DFT results

With hybrid DFT (HSE06), we obtain for a two-dimensional crystal of ordered Sn₀.₇₅Ge₀.₂₅S₀.₂₅Se₀.₅Te₀.₂₅ (remark: doubtful) a conduction band minimum below the vacuum level of 3.32 eV.

With DFT (PBE), we obtain for zinc silicon nitride [#156] (uniaxial strain ε = -0.5% along [0001]) a strain energy per atom of 0.287 meV per atom and an applied uniaxial stress (σ > 0 for tension) of -1.733 GPa.

With DFT (PBEsol), we obtain for TaW₃Ag [#8] (under an applied pressure of 5 GPa) an atomic volume of 15.9 Å3/atom.

Calculations on RbCdBr3 [Pm-3m] with rSCAN yield a calculated Eg (direct) of 1.868 eV.

Calculations on tetragonal BaTiO3 [P4mm] with PW91 (remark: without LO-TO splitting) yield a top zone-centre optical mode of 544 cm-1. When BaTiO3 (P4mm) is measured, the highest zone-centre phonon is 520 cm⁻¹ (tetragonal perovskite, powder, 300 K, Raman spectroscopy).

With DFT (PBE), we obtain for HfSi2O6 [C222] (+4.5% shear strain between [001] and [100]) a calculated Eg (direct) of 5.146 eV.

Calculations on ordered PbHf₀.₅Ti₀.₅O₃ [#225] (uniaxial strain ε = -2.4% along [110]) with mBJ yield an electron effective mass of 1.09 m0.

With DFT (PBEsol), we obtain for Sn2Ge3Se2Te3 [Cm] (+3% biaxial strain in the (001) plane) a lattice parameter a of 22.63 Å, a b-axis lattice constant of 4.304 Å, a c-axis length of 6.043 Å, a ρ_calc of 5.927 g/cm3, a mean nearest-neighbour distance of 2.770 Å and a distance from tin to the closest atom in its first coordination shell of 2.798 Å.

With HSE06@PBE, we obtain for a two-dimensional crystal of PbBi₂Te₄ a calculated Eg (direct) of 1.558 eV.

Calculations on LuVHg [#42] (-3% isotropic strain within the (010) plane) with MACE-MPA-0 (machine-learned potential) yield an atomic volume of 20.0 Å3/atom.

Calculations on CdZn₂S₂Se [#156] with WC yield a hole effective mass (harmonic mean over directions) of 0.332 m0.

Calculations on face-centered cubic gold (-0.75% isotropic strain within the (001) plane) with PET-OMat-S (machine-learned potential) yield an atomic volume of 17.9 Å3/atom. Experimentally, unstrained Au (Fm-3m) has a volume of 16.96 Å³/atom (diffraction).

Calculations on HgZnS2 [P3m1] (-1% biaxial strain in the (10-10) plane) with PBE+D3(BJ) yield a min. optical phonon freq. at Γ (imag. as negative) of 20.47 cm-1.

Calculations on YIn₅N₆ [#12] with PET-OMat-S (machine-learned potential) yield a heat of formation of -0.09 eV per atom.

Calculations on TiSi₃O₈ [#71] with DFT (LDA) yield a calculated Eg (direct) of 1.494 eV.

With DFT (PBEsol), we obtain for ordered InAs₀.₇₅Sb₀.₂₅ [#8] (-1% isotropic strain within the (001) plane) a largest As–ligand distance in the first coordination shell of 2.678 Å and a strain perpendicular to the (001) plane of 0.896 %.

With WC, we obtain for rubidium tetrafluoroferrate(III) [#123] a net magnetization of 0.00 μB/atom.

Calculations on a two-dimensional crystal of aluminium oxychloride (cell parameters taken from FeOCl) with DFT (PBEsol) yield a mean nearest-neighbour distance of 2.042 Å, a geometric thickness (center to center of the outermost atoms) of 4.936 Å and an average nearest-neighbor distance at the 2-coordinate Al site of 1.905 Å.

With revPBE, we obtain for WTi₃C₄ [#166] an electronic density of states near the Fermi level (within about 0.2 eV) of 0.264 states/eV per atom.

Calculations on a two-dimensional crystal of stannous oxide with DFT (r2SCAN) yield a calculated Eg (direct) of 3.611 eV.

Calculations on manganese chromite [#109] with rigid-ion Morse (force field) (remark: doubtful) yield a min. optical phonon freq. at Γ (imag. as negative) of 162.3 cm-1.

Calculations on ordered Sn₀.₁₂₅Si₀.₈₇₅C [#156] (biaxially strained by +2.4% in the (0001) plane, cell otherwise fixed) with PET-MAD-S 1.6 (machine-learned potential) yield a strain energy per atom of 20.30 meV per atom and a direction-averaged in-plane stress σip (positive for tension) of 11.76 GPa.

With rSCAN, we obtain for HfV3Si8 [Amm2] (+0.75% uniaxial strain along [001]) an atomic volume of 13.9 Å3/atom.

Calculations on spinel tin(IV) nitride with DFT (LDA) yield an atomic volume of 12.8 Å3/atom.